Computed values

Crystal; Space group; Case; Theory; Remark; Result; expt.
Ca2CdSbBi; Cmc2_1; neutral V_Cd, 30-site supercell; r²SCAN+D3(BJ)-ATM; -; "theoretical widest DOS gap near the Fermi level EF 0.399 eV; theoretical HOMO-LUMO gap 0.000 eV"; -
SnAg2MgSe4; I-4; Pb_Ag (site 2 of 2), substitution level 1/8; HSE06; -; "theoretical widest DOS gap near the Fermi level EF 0.949 eV; theoretical HOMO-LUMO gap 0.000 eV"; -
orthorhombic copper metagermanate; -; B_Ge, substitution level 1/8; revPBE0; not the ground state; "theoretical widest DOS gap near the Fermi level EF 2.787 eV; theoretical HOMO-LUMO gap 0.000 eV; net spin magnetic moment per cell 7 μB; highest spin moment of any atom 0.755 μB"; undoped CuGeO3 (orthorhombic chain germanate, Pmma): band gap 3.5 eV (optical absorption)
PuRb2Cl6; P-3m1; -; HSE06; doubtful; theoretical widest DOS gap near the Fermi level EF 2.960 eV; -